With PET-OMAD-S (machine-learned potential), we obtain for SiGe (R-3m) a B0 of 76 GPa.
Calculations on BaPbNb2O6 (No. 225) with r²SCAN yield a B0 of 190 GPa.
With GGA-PBE, we obtain for AuOH (No. 70) a B0 of 104 GPa.
Calculations on NbMoSe2Te2 (No. 10) with SevenNet-l3i5 (machine-learned potential) yield a B0 of 16 GPa.
Calculations on ordered Sc0.5Al0.5N (No. 123) with DFT-LDA yield a B0 of 242 GPa.
Calculations on In3GaTe4 (P3m1) with PET-OMAD-S+D3(BJ) (machine-learned potential) yield a B0 of 31 GPa.
With PET-OMat-S (machine-learned potential), we obtain for TaTiSi2 (Pmc21) a B0 of 174 GPa.
With GGA-PBE, we obtain for YCd4SbO4 (No. 123) a B0 of 75 GPa.
Calculations on Cd5MgS5Se (P31m) with PET-OMat-S (machine-learned potential) yield a B0 of 52 GPa.
With WC, we obtain for elemental bismuth (No. 229) (at 0.5 GPa) a B0 of 63 GPa. In the lab, Bi (R-3m) at ambient pressure shows a bulk modulus of 34.23 GPa (single crystal, 4.2 K, from ultrasonic pulse-echo elastic constants).
With GGA-PBEsol, we obtain for BAlAsSb (No. 25) a B0 of 78 GPa.
Calculations on zirconium(III) nitride (No. 225) (on the lattice of TiN) with PET-OMAD-S (machine-learned potential) yield a B0 of 655 GPa. When unstrained ZrN (cubic rocksalt, Fm-3m) is measured, the bulk modulus is 249 GPa.
With SevenNet-l3i5+D3(BJ) (machine-learned potential), we obtain for In2Al3As5 (C2) a B0 of 62 GPa.
With PET-MAD-S 1.6 (machine-learned potential), we obtain for ScGaAl4N6 (No. 8) a B0 of 187 GPa.
With GGA-PBE, we obtain for ZnSiSb2 (R3m) a B0 of 46 GPa.
With GGA-PBEsol, we obtain for L12 NbRu3 (No. 221) (at 7.5 GPa) a B0 of 327 GPa.